formula  space group  system  theory  calculated direct gap Eg,dir [eV]  observed
CaMgAsI  Pmm2, orthorhombic  +2% isotropic strain within the (001) plane  GW (G0W0@PBE)  2.318  -
ZnTe  F-43m  at 2 GPa  DFT-PBEsol  1.171  ZnTe (cubic, F-43m) at ambient pressure: band gap = 2.28 eV (300 K, direct)
Sb2SSeTe  R3m, rhombohedral  -  r²SCAN+D3(BJ)  0.379  -
h-BN  P63/mmc  +2% uniaxial strain along [11-20], other dimensions held  HSE06@PBE  4.763  BN (hexagonal (layered), P63/mmc): smallest direct gap = 6.42 eV (film, 300 K, photocurrent excitation spectroscopy)